Formula & Symmetry & Case & Functional & Remark & Result & measured \\
\hline
Sc6WO12 & R-3, No. 148 & substitutional F on the O site (FO) & the study of a defect in HSE06 (with r2SCAN's lattice and size correction) & - & donor level below the CBM (HSE06) 0.93 eV; HSE06 ionization energy of the deepest defect level, measured from the nearer band edge 0.93 eV & - \\
Ca4Zr4Ge7O24(CO4) & P1, No. 1 & - & HSE06 & - & calculated VBM–CBM gap 5.71 eV & - \\
PrCuO2 & R-3m, No. 166 & - & r2SCAN & 4f moments left out & magnetization M 0.00 μB/atom & - \\
Y4Ga2O & I4/mmm & (001) surface & r2SCAN & - & surface energy σ 0.92 J m⁻² & - \\
Zr15N16 & P-1 & (13-1) surface & r2SCAN & on (13−1), with the saddle 0.87 eV below the gas & H2O dissociation barrier starting from the gas-phase molecule at the r2SCAN level 0.00 eV & - \\
Hg4Se3S(100) & Pmn2_1, No. 31 & - & r2SCAN+rVV10 & - & surface energy σ 0.26 J m⁻² & - \\
NbTe2 & P6_3/mmc, No. 194 & - & r2SCAN+rVV10 & - & V/N 27.9 Å³ per atom & NbTe2 (C2/m): volume 26.20 Å³/atom (diffraction) \\
PrMoO4 & C2/c, No. 15 & - & HSE06 & 4f levels left out & calculated minimum direct band gap 1.36 eV & - \\